First-principles data

According to DFT (LDA), the (112̄0) surface plane of CuAl (P6̄m2) (13.8 Å thick layer) (remark: doubtful: it includes the strain energy of another functional's geometry) has a surface energy of 1.25 J/m^2.
According to PET-MAD-S 1.6 (machine-learned potential), a Ge_Si⁰ center (site 2 of 3) in ordered Ge₀.₆₂₅Si₀.₃₇₅ (P1) (32-atom host supercell, Si-rich regime) has a formation energy E_f of 0.01 eV.
According to DFT (LDA), the (111) surface plane of L12 Fe₃Al (4.2 Å thick layer) has an E_vac − EF of 4.87 eV.
According to DFT-PBE, PdAg₃ (Pm3̄m) has a formation energy from the elements of -0.05 eV/atom.
According to AM05, B1 lead selenide has a volume of 28.8 Å^3/atom. Measurements on it find a volume of 28.71 Å³/atom (diffraction).
At the DFT-PBE level, a neutral O interstitial in Ti3WSi8 (C2) (36-atom cell) shows a DOS within ~0.4 eV of EF of 0.377 states/eV per atom.
At the rVV10 level, the (110) surface plane of ordered RuGe₀.₅Si₀.₅ (P4/mmm) (6.3 Å thick layer) shows an E_vac − EF of 4.97 eV.
At the DFT (LDA) level, a P_S center in a sheet of ZrSSe (1/12 substitution) (remark: doubtful) shows an E_vac − EF of 6.29 eV.
According to DFT-PBE, the (11-20) surface of SrMg2N2 (P-3m1) (7.3 Å film) has a VBM depth below vacuum of 3.37 eV.
At the HSE06@PBE level, Al₄N₃P (Pm) (biaxially strained by +1.5% in the ordered crystal's own (001) plane) shows a calculated maximum bandgap in the neighbourhood of the Fermi energy of 1.399 eV and a calculated gap between the highest occupied and lowest unoccupied levels of 1.399 eV.
At the DFT-PBEsol level, Al₃Ga₂P₂As₃ (R3m) shows an a of 3.951 Å, a lattice parameter c of 48.36 Å, a mass density of 3.863 g/cc, a nearest-neighbor distance averaged over all atoms of 2.404 Å and a separation of the closest pair of atoms of 2.368 Å.
At the revPBE level, the (100) surface of ZnSiO3 (C2/m) (19.9 Å film) (remark: doubtful: it includes the strain energy of another functional's geometry) shows a surface energy of 1.46 J/m^2.